We ran DD-PBE0 on Pb4ZnS5 [I4, no. 79] and found that its calculated smallest direct gap is 1.726 eV.
We ran DFT-r2SCAN on Mn6N [P-31m, no. 162] (+1.6% biaxial strain in the (0001) plane, other dimensions held) (remark: without LO-TO splitting) and found that its top optical phonon is 640 cm-1.
When β-AgAlO2 (+4.5% uniaxial strain along [001]) is calculated with DFT-r2SCAN, the calculated band gap is 1.31 eV. Experiment gives unstrained AgAlO2 (Pna21) a band gap of 2.95 eV (powder).
We ran DFT-PBEsol on CsLaTe2 [R-3m, no. 166] and found that its elastic constant C13 is 18.66 GPa, its elastic constant C33 is 45.43 GPa, its elastic constant C44 is 17.41 GPa, its Poisson's ratio (Hill average) is 0.271, its longitudinal speed of sound in a polycrystal is 2.956 km/s and its transverse speed of sound in a polycrystal is 1.657 km/s.
We ran DFT (LDA) on LaNiAl2 [Cmcm, no. 63] and found that its energy of formation is -0.59 eV/atom.
When La5Ta2O12 [C2/m] is calculated with DFT-r2SCAN, the energy of formation is -3.56 eV/atom.
When CoSiSO2 [Pmc2_1, no. 26] (at 4 GPa) is calculated with rVV10, the volume is 11.6 Å³/atom.
When C4O6 [P2_1/c, no. 14] (at 8 GPa) is calculated with HSE06+D3(BJ), the volume is 9.0 Å³/atom.
We ran DFT-r2SCAN on Ga2NP [P3m1, no. 156] (+2.4% biaxial strain in the (10-10) plane, other dimensions held) (remark: doubtful: the average over energy may be far from the value at the Fermi level itself, and can even change the other way) and found that its density of states within about 0.2 eV of the Fermi level is 0.068 states/eV per atom.
When Hg4S3Te [Pmn21] is calculated with HISS, the calculated band gap is 0.69 eV.
We ran r²SCAN+D3(BJ)-ATM on MgSnO3 [Pnma] and found that its volume is 10.9 Å³/atom.
When Sc2HfCu [P4/mmm, no. 123] is calculated with DFT-HSE06, the density of states within about 0.2 eV of the Fermi level is 0.887 states/eV per atom and the mean Fermi velocity is 3.049 10⁵ m/s.
When ordered ZrAl0.5In0.5 [Pmmm, no. 47] is calculated with DFT-r2SCAN, the energy of formation is -0.45 eV/atom.
When WMoRu5Ir [Amm2] is calculated with r²SCAN+SOC, the density of states within about 0.2 eV of the Fermi level is 0.818 states/eV per atom.
When Ta5Pt [C2/m, no. 12] (+1.5% biaxial strain in the (100) plane, other dimensions held) is calculated with DFT-PBEsol, the lowest optical phonon at the zone centre (negative if imaginary) is 94.06 cm⁻¹.
We ran OFR2 on TiMoSiGe [Pmm2, no. 25] and found that its energy of formation is -0.27 eV/atom.
When Nb3B4 [Immm, no. 71] (-2.4% biaxial strain in the (100) plane) is calculated with DFT-PBEsol, the volume is 9.9 Å³/atom. When unstrained Nb3B4 (Immm) is measured, the volume is 10.97 Å³/atom (diffraction).
When ordered Mg1.5Zn0.5GeO4 [P-3m1, no. 164] is calculated with DFT-r2SCAN (remark: without LO-TO splitting), the top optical phonon is 805 cm-1.
We ran rVV10 on rhombohedral Sb2Te3 [R-3m] (-0.8% uniaxial strain along [1-100]) and found that its volume is 34.0 Å³/atom. Experiment gives unstrained Sb2Te3 (R-3m) a volume of 31.24 Å³/atom (diffraction).
We ran PET-MAD-S 1.6 (machine-learned potential) on Cs4Br2IClF4 [Amm2, no. 38] and found that its transverse speed of sound in a polycrystal is 1.326 km/s and its elastic Debye temperature is 140.2 K.
When ZrZnAl2 [P4/mmm, no. 123] is calculated with LDA (VWN) (remark: doubtful), the mean Fermi velocity is 7.960 10⁵ m/s.
We ran MS2 on CsRb3Au2HCl [Pm] (remark: doubtful: it includes the strain energy of another functional's geometry) and found that its energy of formation is -0.58 eV/atom.
When InGa2Al3As6 [P3m1, no. 156] (+1.5% biaxial strain in the (0001) plane) is calculated with DFT-HSE06, the strain normal to the (0001) plane is -0.619 %.
When Na2AgAs [Cmcm, no. 63] is calculated with evGW0@r²SCAN, the calculated smallest direct gap is 1.069 eV.